DFT results

Q: What does r2SCAN+D3 give for Th3P4-type Nd₃Te₄?
A: The volume is 31 Å³/atom.
Measurements on Nd3Te4 (I-43d) find a volume of 29.95 Å³/atom (diffraction).

Q: What does r2SCANh give for indium trihydroxide in R3̄?
A: The volume is 9 Å³/atom.

Q: What does r2SCAN+rVV10 give for strontium yttrium tantalate in P2₁/c?
A: The volume is 14 Å³/atom.
In the lab, it shows a volume of 14.04 Å³/atom (293 K, diffraction).

Q: What does LAK give for α-molybdic anhydride?
A: The volume is 13 Å³/atom.
As measured, MoO3 (Pnma) has a volume of 12.69 Å³/atom (diffraction).

Q: What does MS2 give for perovskite potassium zinc trifluoride?
A: The volume is 13 Å³/atom.
Measurements on KZnF3 (Pm-3m) find a volume of 13.29 Å³/atom (diffraction).

Task: estimate the BLYP result for skutterudite EuRu₄Sb₁₂.
Answer: volume 26 Å³/atom

Q: What does r2SCAN+D4 give for Heusler Rh₂MnGe in Fm3̄m?
A: The volume is 14 Å³/atom.

Task: estimate the PET-OMATPES (a learned potential that was trained on r2SCAN), at its own relaxed structure and not DFT's result for FeSi-type OsSi in P213.
Answer: volume 14 Å³/atom
In the lab, it shows a volume of 13.22 Å³/atom (diffraction).

Q: What does LAK give for farringtonite (magnesium orthophosphate)?
A: The volume is 12 Å³/atom.
When it is measured, the volume is 12.18 Å³/atom (diffraction).

Q: What does rVV10 give for zircon-type ScPO4 in I41/amd?
A: The volume is 11 Å³/atom.
When ScPO4 (I41/amd) is measured, the volume is 10.50 Å³/atom (diffraction).

Task: estimate the rVV10 result for TlCl in Pm-3m.
Answer: volume 28 Å³/atom
Measurements on it find a volume of 29.68 Å³/atom (diffraction).

Q: What does LDA give for CeOs4P12 in Im-3?
A: The volume is 15 Å³/atom.

Task: estimate the optB86b-vdW result for α-CoI2 in P-3m1.
Answer: volume 27 Å³/atom

Q: What does PBE0 give for phenakite-type dilithium tetrafluoroberyllate?
A: The volume is 11 Å³/atom.
As measured, it has a volume of 10.82 Å³/atom (diffraction).

Task: estimate the SCAN result for hexagonal tungsten monocarbide.
Answer: volume 10 Å³/atom
Experimentally, it has a volume of 10.32 Å³/atom (diffraction).

Q: What does rev-vdW-DF2 give for CsBa₂SnS₄Cl in P2₁/c?
A: The volume is 31 Å³/atom.
Experiment gives it a volume of 30.44 Å³/atom (153 K, diffraction).

Q: What does r2SCAN+rVV10 give for Ba₂ZrS₄ in I4/mmm?
A: The volume is 28 Å³/atom.

Q: What does PBE+D3 give for cubic double perovskite strontium aluminum niobate?
A: The volume is 12 Å³/atom.

Q: What does vdW-DF3-opt2 give for hcp zinc metal in P6₃/mmc?
A: The volume is 15 Å³/atom.
In experiments on it, the volume is 15.21 Å³/atom (diffraction).

Task: estimate the vdW-DF2 result for Rb₄Ge(P₂S₆)₂ in C2/c.
Answer: volume 30 Å³/atom
As measured, Rb4Ge(P2S6)2 (C2/c) has a volume of 27.35 Å³/atom (293 K, diffraction).

Q: What does SCAN give for CaC2-type lutetium dicarbide?
A: The volume is 13 Å³/atom.

Task: estimate the BEEF-vdW result for Mn₂Mo₃O₈ in P6₃mc.
Answer: volume 12 Å³/atom
Measurements on Mn2Mo3O8 (P63mc) find a volume of 11.48 Å³/atom (293 K, diffraction).

Task: estimate the PBE result for zircon-type lutetium vanadate.
Answer: volume 13 Å³/atom
Experimentally, LuVO4 (I41/amd) has a volume of 12.80 Å³/atom (298 K, diffraction).

Task: estimate the optB88-vdW result for manganese bismuth telluride in R3̄m.
Answer: volume 32 Å³/atom
In the lab, Bi2MnTe4 (R-3m) shows a volume of 31.69 Å³/atom (diffraction).

Q: What does AM05 give for Li in Im-3m?
A: The volume is 21 Å³/atom.
Experiment gives it a volume of 21.61 Å³/atom (293 K, diffraction).

Q: What does r2SCAN, at 300 K with vibrations give for hexagonal titanium diboride?
A: The volume is 9 Å³/atom.
In experiments on it, the volume is 8.59 Å³/atom (diffraction).

Q: What does AM05 give for magnetite (triiron tetraoxide)?
A: The volume is 10 Å³/atom.
In experiments on it, the volume is 10.57 Å³/atom (diffraction).

Task: estimate the r2SCANh result for B19 MoPt.
Answer: volume 15 Å³/atom

Q: What does r2SCANh give for calcium magnesium silicide in Pnma?
A: The volume is 23 Å³/atom.
In experiments on it, the volume is 22.68 Å³/atom (100 K, diffraction).

Task: estimate the revPBE+D3 result for L12 YPt₃ in Pm3̄m.
Answer: volume 17 Å³/atom
When it is measured, the volume is 16.84 Å³/atom (diffraction).

Task: estimate the r2SCAN+U result for Sm-211 (BaSm₂CuO₅).
Answer: volume 14 Å³/atom
Measurements on it find a volume of 14.42 Å³/atom (diffraction).

Task: estimate the SCAN result for K2Ce(PO4)2 in I41/amd.
Answer: volume 16 Å³/atom
When it is measured, the volume is 15.86 Å³/atom (diffraction).